RbAsF7B (space group P1, triclinic) was studied in HSE06, where its calculated minimum direct energy gap equals 7.82 eV. Experimentally, GeTe (R3m) has an optical gap of 0.8 eV (crystalline, approximate absorption edge, probably Burstein-shifted above the true gap). germanium(II) telluride (space group Cmc2_1, orthorhombic) was studied in HSE06, where its calculated bandgap energy equals 0.86 eV. Ru2HfIn (space group Fm-3m) was studied in r2SCAN, where its atomic volume equals 16.6 Å³ per atom. Within r2SCAN, CaTe3 (space group P3_121, trigonal) is found to have a calculated minimum direct energy gap of 0.73 eV. Within isotropic Eliashberg theory in PBEsol, Al2Zn2Ca (space group I4/mmm, tetragonal) is found to have a superconducting transition temperature from isotropic Eliashberg theory of 0.0 K. Bi3Ba2K3 (space group I-42m, tetragonal) (temperature: 300) was studied in Boltzmann equation in PET-MAD, on a structure that the potential relaxed and DFT didn't, where its orientationally averaged κph at T = 300 K from the BTE with MLIP force constants equals 0.30 W m⁻¹ K⁻¹, its κL along the highest-κL direction (BTE, MLIP, 300 K) equals 0.34 W m⁻¹ K⁻¹, its lattice contribution to the thermal conductivity at 300 K, minimized over direction (Boltzmann equation, ML interatomic potential) equals 0.22 W m⁻¹ K⁻¹, its anisotropy factor κ_lat(max)/κ_lat(min) at T = 300 K from the BTE with MLIP force constants equals 1.53, its isotropic average of κl at 300 K in the absence of isotopic disorder (MLFF-based Boltzmann transport calculation) equals 0.30 W m⁻¹ K⁻¹ and its phonon ⟨Γ/ω⟩ at 300 K (MLIP, BTE) equals 7.5 %. CaKAs (space group P4/nmm, tetragonal) was studied in r²SCAN+rVV10, where its atomic volume equals 32.8 Å³ per atom. Within r²SCAN+rVV10, Rb2GeBr4 (space group I4/mmm) is found to have a ρ of 3.75 g/cm3, an E_hull (compound itself excluded from the hull) of 27 meV/atom and a cohesion energy of 3.06 eV/atom. Within r²SCAN+rVV10, averaged at 300 K, Mg3SbN (space group Pm-3m) is found to have a mean hole effective mass mh* of 0.37 m₀. Experimentally, Mg2Ge (CaF2 type, Fm-3m) has a band gap of 0.57 eV (indirect, optical). anticotunnite dimagnesium germanide was studied in r2SCAN, where its calculated bandgap energy equals 0.00 eV. Within r2SCAN, molybdenum tetraboride (space group P6_3/mmc, hexagonal) is found to have a net magnetization of 0.00 Bohr magnetons per atom. Experiment gives TeCl4 (C2/c) a density of 3 g/cm³ (298 K) and a cohesive energy of 2.11 eV per atom (heats of formation). tellurium(IV) chloride (space group Fdd2, orthorhombic) was studied in r²SCAN+rVV10, where its ρ equals 3.04 g/cm3, its E_hull (compound itself excluded from the hull) equals 15 meV/atom and its cohesion energy equals 2.34 eV/atom. YSbTe4 (space group P4/nmm) was studied in r²SCAN+rVV10, where its planar-surface αs equals 33 %, its −Re(ε)/Im(ε) at a wavelength of 633 nm equals 1.19 and its reflectivity R(λ = 633 nm) equals 68 %. Zr5Te4 (space group I4/m, tetragonal) was studied in r²SCAN+rVV10, where its planar-surface αs equals 50 %, its −Re(ε)/Im(ε) at a wavelength of 633 nm equals 0.05, its reflectivity R(λ = 633 nm) equals 48 %, its luminous transmittance in daylight (10 nm film) equals 40 %, its reflectance difference between polarizations at 633 nm equals 11 points and its ⟨ε2^inter⟩ (λ = 800–2500 nm) equals 30.6. lead uranate (space group R-3m, rhombohedral) was studied in HSE06, where its calculated minimum direct energy gap equals 3.25 eV. Within r2SCAN, CsSbB2O6 (space group Pna2_1, orthorhombic) is found to have an atomic volume of 13.6 Å³ per atom. Within r²SCAN+rVV10, RbInSe2 (space group I-42d) is found to have a formation enthalpy of -1.07 eV/atom. ordered LiHg0.5Zn0.5 (space group Fm-3m, cubic) was studied in r²SCAN+rVV10, where its formation enthalpy equals -0.24 eV/atom. CuLuSeS (space group P3m1, trigonal) was studied in r2SCAN, where its formation enthalpy equals -1.46 eV/atom. Within r2SCAN, MgScP8 (space group P-1, triclinic) is found to have an ω_max(Γ) without LO-TO splitting of 461 1/cm, a lowest optical phonon frequency of 117 1/cm and a phonon ω_rms of 302 1/cm. Mg3ZrHg5 (space group I4mm) was studied in r²SCAN+rVV10, where its net magnetization equals 0.00 Bohr magnetons per atom. When NbC (Fm-3m) is measured, the volume is 11.16 Å³/atom (diffraction). rock-salt niobium(IV) carbide was studied in r²SCAN+rVV10, where its atomic volume equals 11.2 Å³ per atom. HfCsIO6 (space group P4_122, tetragonal) was studied in r²SCAN+rVV10 (remark: without LO-TO splitting), where its top zone-centre optical mode equals 916 1/cm. BiThO6I (space group P2_1/c, monoclinic) was studied in HSE06, where its calculated minimum direct energy gap equals 4.18 eV and its calculated Eg (with SOC) equals 3.33 eV.